Within LDA, cubic FeCo₃N₄ in P4̄3m is found to have a density of states within about 0.4 eV of the Fermi level of 0.638 states/eV per atom.

A neutral carbon-on-nickel antisite defect (CNi) in hexagonal nickel carbide (Ni₃C) in P6₃22 (supercell size: 24 atoms) was studied in AM05, where its density of states within about 0.4 eV of the Fermi level equals 0.701 states/eV per atom.

A neutral cobalt vacancy (VCo) (next to 4 Co, 2 Fe and 6 Ni) in monoclinic Fe₄Co₃Ni₃ in Pm (supercell size: 40 atoms) was studied in PBEsol (remark: doubtful), where its density of states within about 0.4 eV of the Fermi level equals 1.187 states/eV per atom, its spin polarisation near the Fermi level equals -8.09 %, its net spin moment of the cell equals 39.95 μB and its largest spin moment on one atom equals 2.444 μB.

As measured, Co2FeSi (Fm-3m) has an ordered moment of 2.6 μB (L2_1 full Heusler, for Fe, 300 K, XMCD at L2). Within HISS, Co2FeSi in Fm-3m is found to have a density of states within about 0.4 eV of the Fermi level of 0.104 states/eV per atom, a spin polarisation near the Fermi level of 99.94 % and a largest spin moment on one atom of 3.363 μB.

A neutral arsenic self-interstitial (Asᵢ) in tetragonal La₂Ir₄CuAs₃ in P4̄m2 (supercell size: 30 atoms) was studied in SOGGA, where its density of states within about 0.4 eV of the Fermi level equals 0.546 states/eV per atom.

Within PBEsol, Ba2VO4 in P21/c is found to have a density of states within about 0.4 eV of the Fermi level of 0.359 states/eV per atom, a spin polarisation near the Fermi level of 88.97 % and a largest spin moment on one atom of 0.660 μB.

Within r2SCAN+SOC, substitutional iridium on the palladium site (IrPd) in trigonal Pd₂In₃ in P3̄m1 (on 1 of 12 sublattice sites) is found to have a density of states within about 0.4 eV of the Fermi level of 0.303 states/eV per atom.

orthorhombic V₄Cr₃Ru in Pmmm was studied in PBEsol+SOC, where its density of states within about 0.4 eV of the Fermi level equals 0.685 states/eV per atom.

Within r2SCAN+SOC, a neutral barium vacancy (VBa) in cubic Ba₄Pd₃ in I4̄3d (supercell size: 28 atoms) is found to have a density of states within about 0.4 eV of the Fermi level of 0.504 states/eV per atom.

A neutral Al-on-Pt antisite in Mn2CoPtNi2Al2 in P-4m2 (32-atom cell) was studied in PBEsol, where its density of states within about 0.4 eV of the Fermi level equals 0.540 states/eV per atom, its spin polarisation near the Fermi level equals 4.54 %, its net spin moment of the cell equals 32.31 μB and its largest spin moment on one atom equals 3.168 μB.

Within HSE06, trigonal CsNaCd₂Sb₂ in P3̄m1 is found to have a density of states within about 0.4 eV of the Fermi level of 0.042 states/eV per atom.

Substitutional phosphorus on the selenium site (PSe) (next to 2 Ge, 3 Li and 1 Zr) in monoclinic Li₂GeZrSe₄ in P2/m (6.25% P-doped) was studied in PBEsol, where its density of states within about 0.4 eV of the Fermi level equals 0.188 states/eV per atom.

Within HSE06, CrPd6In in P4/mmm is found to have a density of states within about 0.4 eV of the Fermi level of 0.530 states/eV per atom and a largest spin moment on one atom of 3.530 μB.

Nb substituting for W (site 2 of 2) in WIrRh2 in Amm2 (1 in 8) was studied in r²SCAN, where its density of states within about 0.4 eV of the Fermi level equals 0.621 states/eV per atom.

Within r²SCAN, a neutral La interstitial in La8P3NTe4 in R-3m (32-atom cell) is found to have a density of states within about 0.4 eV of the Fermi level of 0.397 states/eV per atom.

Zr3Ti2N5 in I4/mmm was studied in HISS, where its density of states within about 0.4 eV of the Fermi level equals 0.335 states/eV per atom.